At the QSGW level, CdP4 (P21/c) (on the r2SCAN structure) shows a theoretical band gap of 1.22 eV. In the lab, it shows a band gap of 0.91 eV.

According to r2SCAN0, cesium palladium selenide (Cs2PdSe8) (I4_1/acd) has a theoretical band gap of 3.02 eV.

According to r2SCAN+D3, monoclinic Ba2TiO4 has a theoretical band gap of 4.82 eV.

According to revPBE+D3, GaMo4S8 (F-43m) has a theoretical band gap of 0.00 eV.

According to QSGW with the vertex, Ca2Ge (Pnma) (on the r2SCAN structure) has a theoretical band gap of 0.94 eV.

According to B3LYP, RbOs2O6 β-pyrochlore has a theoretical band gap of 0.00 eV. Experiment gives RbOs2O6 (Fd-3m) a band gap of 0 eV (a metal, no gap).

At the G0W0 from r2SCAN level, gallium tin sulfide (Ga4SnS7) (Pc) (r2SCAN-optimized structure) shows a theoretical band gap of 3.76 eV. Experimentally, Ga4SnS7 (Pc) has a band gap of 3.1 eV.

At the PBEsol level, kyawthuite (BiSbO4) shows a theoretical band gap of 2.74 eV.

At the PBE0 level, Mn2O3 (Pbca) shows a theoretical band gap of 3.03 eV. In experiments on Mn2O3 (ζ, perovskite, P-1), the band gap is 0.45 eV (direct).

According to PBE+U, europium iron oxide (Eu3Fe5O12) (Ia-3d) has a theoretical band gap of 0.11 eV.

At the BLYP level, β-NaFeO2-type LiInS2 shows a theoretical band gap of 1.98 eV. Measurements on LiInS2 (Pna21) find a band gap of 3.56 eV (298 K).

According to B3LYP, rhombohedral CsGeBr3 (R3m) (on the r2SCAN+rVV10 structure) has a theoretical band gap of 2.04 eV.

According to G0W0 from PBE, K3Ta2AsS11 (Cc) (r2SCAN-optimized structure) has a theoretical band gap of 3.12 eV. In the lab, K3Ta2AsS11 (Cc) shows an optical gap of 2.21 eV (powder, electronic absorption spectroscopy).

According to HSE06+D3, alpha-Fe2SiO4 (remark: D3 may have made this false) has a theoretical band gap of 3.06 eV.

At the PBE0 level, RuIn3 intermetallic (P4_2/mnm) shows a theoretical band gap of 1.13 eV.

At the HSEsol level, Fe2B2O5 (P-1) shows a theoretical band gap of 3.29 eV. Measurements on it find a band gap of 3.6 eV (absorption edge from diffuse reflectance).